DFT results

| Compound | Space group | System | Method | Remark | Volume per atom [Å^3/atom] | experimental value |
|---|---|---|---|---|---|---|
| intermetallic Hf₂Ag | I4/mmm | +1.5% biaxial strain in the (001) plane | PBEsol | - | 20 | - |
| lead tin telluride Pb₄Sn₃Te₇ | C2/m | - | MACE-MPA-0 (machine-learned potential) | - | 34 | - |
| niobium nitride NbN | I4₁md | -2.25% biaxial strain in the (001) plane | r2SCAN | - | 10 | unstrained NbN (Fm-3m): volume = 10.47 Å³/atom (diffraction) |
| SnGe2Se2Te | P-3m1 | - | SevenNet-l3i5 (machine-learned potential) | - | 26 | - |
| B-Nb₂O₅ | C2/c | +1% uniaxial strain along [010] | CHGNet 0.3.0 (machine-learned potential) | - | 13 | unstrained Nb2O5 (C2/c): volume = 11.91 Å³/atom (diffraction) |
| SeBr | Aea2 | at 6 GPa | MACE-MPA-0+D3(BJ) (machine-learned potential) | - | 25 | SeBr (Aea2) at ambient pressure: volume = 31.48 Å³/atom (diffraction) |
| intermetallic YTiZr₂ | P3m1 | - | PET-OMAD-S (machine-learned potential) | - | 23 | - |
| yttrium gallium nitride Y₅GaN₆ | P6̄m2 | - | r2SCAN | - | 16 | - |
| ordered HgS₀.₅Te₀.₅ | P3m1 | -2% biaxial strain in the (0001) plane | PET-MAD-S 1.6 (machine-learned potential) | - | 30 | - |
| magnesium zinc oxide Mg₂ZnO₃ | Pmmm | at 4.5 GPa | rigid-ion Morse (force field) | - | 9 | - |
| platinum tungsten selenide PtWSe₄ | P2/m | at 4 GPa | rev-vdW-DF2 | - | 20 | - |
| niobium phosphide Nb₂P₅ | Pnma | +0.5% biaxial strain in the (001) plane | PBE | - | 16 | - |
| gamma-TiH | P42/mmc | +1.5% biaxial strain in the (001) plane | PET-OMAD-S (machine-learned potential) | - | 10 | - |
| gamma-InSe | R3m | +2% uniaxial strain along [0001] | PBE+D3(BJ) | - | 30 | - |
| cadmium mercury zinc telluride Cd₂Hg₂ZnTe₅ | R3m | - | LDA | - | 32 | - |
| ordered Ge₀.₂₅Si₀.₇₅O₂ | C2 | - | LDA | - | 13 | - |
| B2NP | Cmm2 | at 2 GPa | MACE-MPA-0+D3(BJ) (machine-learned potential) | doubtful: it relaxed to a cell whose proportions differ from the given one's by over 8% | 11 | - |
| strontium zirconium titanium oxide Sr₂ZrTiO₆ | Amm2 | at 2 GPa | PBEsol | - | 13 | - |
| indium aluminum antimonide In₂AlSb₃ | Imm2 | - | r2SCAN | - | 33 | - |
| hafnium zirconium nitride HfZr₂N₃ | Immm | +1% biaxial strain in the (100) plane | r2SCAN | - | 12 | - |
| intermetallic OsRuAl₄ | C2/m | - | PET-MAD-S 1.6 (machine-learned potential) | - | 14 | - |
| Zn4SO7 | F-43m | - | PET-MAD-S 1.6 (machine-learned potential) | - | 11 | - |
| molybdenum nitride MoN | P6₃/mmc | - | PBE+D3(BJ) | - | 10 | MoN (P63mc): volume = 10.01 Å³/atom (diffraction) |
| CoCuSbP | P3m1 | - | r2SCAN | - | 16 | - |
| Sc₂O₂Se | I4/mmm | - | AM05 | - | 15 | - |
| Hf₂SiN₄ | I4̄2d | - | PBE | - | 12 | - |
| ThCr2Si2-type BaPd2As2 | I4/mmm | +3.6% biaxial strain in the (001) plane | PBEsol | - | 21 | - |
| CdCl2-type CoCl₂ | - | - | rVV10 | - | 21 | volume = 21.09 Å³/atom (diffraction) |
| HfIr2 | Fd-3m | - | r2SCAN | - | 17 | - |
| intermetallic CuAl₃ | R3̄m | +1% biaxial strain in the (11-20) plane | PET-OMat-S (machine-learned potential) | - | 15 | - |
| ordered NiAs₀.₅Sb₀.₅ | P6̄m2 | at 6 GPa | optB88-vdW | - | 16 | - |
| TiO2 | Fd-3m | - | PBEsol | - | 24 | TiO2 (P42/mnm): volume = 10.41 Å³/atom (diffraction) |